{"compound": "Pt3Si", "space_group": "Pnma", "method": "PET-OMAD-S (machine-learned potential)", "mean atomic volume [Å³/atom]": 15}
{"compound": "AgS₂", "space_group": "P2/c", "system": "neutral Ag monovacancy (V_Ag) (site 1 of 2), 24-atom supercell", "method": "DFT (PBEsol)", "computed E_LUMO − E_HOMO [eV]": 0.000}
{"compound": "Ta2WMoS8", "space_group": "P-6m2", "system": "Sb substituting for S (site 2 of 4), 12.5% Sb", "method": "OFR2", "DOS within ~0.4 eV of E_F [states/eV per atom]": 0.489}
{"compound": "AgSbS₂(100) surface", "space_group": "Pnma", "system": "d_slab = 12.3 Å", "method": "PBEsol+D3(BJ)", "remark": "doubtful: it includes the strain energy of another functional's geometry", "surface energy σ [J/m^2]": 0.7}
{"compound": "Mg₄HgPbSe₄Te₂", "space_group": "Cm", "method": "GLLB-SC", "remark": "doubtful", "conduction-band effective mass [m0]": 0.30}
{"compound": "MgMnCu₂S₄(100) surface", "space_group": "I4̄2m", "system": "d_slab = 13.3 Å", "method": "r2SCAN meta-GGA", "DOS within ~0.2 eV of E_F [states/eV per atom]": 0.297, "spin polarization P close to the Fermi level [%]": 97.75, "largest atomic spin magnetic moment [μ_B]": 4.057}
{"compound": "Pd₂In₃", "space_group": "P3̄m1", "system": "Li incorporated on the In sublattice (Li_In) (6-fold site), 1-in-18 replacement", "method": "HSEsol", "remark": "doubtful", "DOS within ~0.4 eV of E_F [states/eV per atom]": 0.232}
{"compound": "HfIr5Al4", "space_group": "P4/mmm", "system": "(110) surface, 4.2 Å film", "method": "HSE06 hybrid DFT", "DOS within ~0.2 eV of E_F [states/eV per atom]": 0.437}
{"compound": "IrPTe", "space_group": "P2₁3", "method": "HSE06 hybrid DFT", "computed largest spacing between adjacent energy levels near the Fermi level [eV]": 1.567, "computed E_LUMO − E_HOMO [eV]": 1.567}
{"compound": "cotunnite-type CaF₂", "method": "DFT (PBEsol)", "unit cell dimension a [Å]": 5.904, "length of lattice vector b [Å]": 3.564, "lattice parameter c [Å]": 6.952, "experiment": "a = 6.018, b = 3.614, c = 7.023 Å (single crystal, single-crystal X-ray diffraction, on the paper's own axes)"}
{"compound": "UTi2O6", "space_group": "C2/m", "system": "(010) surface, 5.6 Å film", "method": "PBEsol+U+SOC", "remark": "doubtful: it includes the strain energy of another functional's geometry", "surface energy σ [J/m^2]": 1.0}
{"compound": "RuO₃", "space_group": "P6₃22", "system": "S incorporated on the O sublattice (S_O), 1-in-18 replacement", "method": "r2SCAN meta-GGA", "energy of substitution [eV]": 0.6}
{"compound": "Pd7Ge", "space_group": "Fm-3m", "system": "neutral Ge vacancy, 32-atom cell", "method": "DFT (PBEsol)", "DOS within ~0.4 eV of E_F [states/eV per atom]": 1.212}
{"compound": "Ti2Nb2CN3", "space_group": "P4/mmm", "system": "(110) surface, 8.6 Å film", "method": "PBEsol+DMFT", "largest persistent d-electron local moment in the paramagnet [μ_B]": 0.125, "largest unscreened (instantaneous) d-shell local moment [μ_B]": 1.609, "mass enhancement factor": 1.133}
{"compound": "BaLiCdGa₂", "space_group": "C2", "method": "r2SCAN meta-GGA", "unit cell dimension a [Å]": 6.537, "length of lattice vector b [Å]": 11.50, "lattice parameter c [Å]": 4.548, "volumetric mass density [g/cm³]": 5.354, "nearest-neighbor distance averaged over all atoms [Å]": 2.895, "mean interatomic distance between lithium and its 5 nearest neighbouring atoms [Å]": 2.773}
{"compound": "SiO2", "space_group": "Ibam", "method": "HSE06 hybrid DFT", "computed largest spacing between adjacent energy levels near the Fermi level [eV]": 7.517, "computed E_LUMO − E_HOMO [eV]": 7.517, "experiment": "SiO2 (phase not stated): band gap = 9.0 eV (indirect)"}
{"compound": "CaMnF₆", "space_group": "Fm3̄m", "method": "WC", "largest atomic spin magnetic moment [μ_B]": 2.652}
{"compound": "AgAlSnSe₄", "space_group": "Imma", "system": "Sb incorporated on the Se sublattice (Sb_Se) (next to 1 Ag, 2 Al and 1 Sn), 1-in-16 replacement", "method": "HSE06 hybrid DFT", "computed E_LUMO − E_HOMO [eV]": 0.000}
{"compound": "Fe₈Si", "space_group": "I4/mmm", "method": "DFT (PBEsol)", "remark": "doubtful", "elastic constant C13 [GPa]": 109.2, "elastic constant C33 [GPa]": 360.0, "elastic constant C44 [GPa]": 187.8, "largest atomic spin magnetic moment [μ_B]": 0.901, "Poisson's ratio (Hill)": 0.191, "aggregate compressional wave velocity V_P [km s⁻¹]": 6.734}
{"compound": "CrNi₂", "space_group": "I4/mmm", "method": "MEAM (force field)", "mean atomic volume [Å³/atom]": 11}
{"compound": "V3S4", "space_group": "C2/m", "system": "(010) surface, 4.8 Å film", "method": "DFT (PBEsol)", "remark": "not the ground state", "magnetic moment [μB/atom]": 0.2}
{"compound": "Li₂PtAl", "space_group": "F4̄3m", "system": "neutral Li antisite on the Al site (Li_Al), 64-atom supercell, referenced to the pure elements", "method": "MACE-MPA-0 (machine-learned potential)", "E_f [eV]": 0.9}
{"compound": "K16BC15", "space_group": "P2", "method": "HSE06 hybrid DFT", "unit cell dimension a [Å]": 9.094, "length of lattice vector b [Å]": 10.80, "lattice parameter c [Å]": 9.111}
{"compound": "MgIn₂Bi", "space_group": "P4/mmm", "system": "Cd incorporated on the In sublattice (Cd_In), 1-in-16 replacement", "method": "DFT (PBEsol)", "energy of substitution [eV]": 0.1}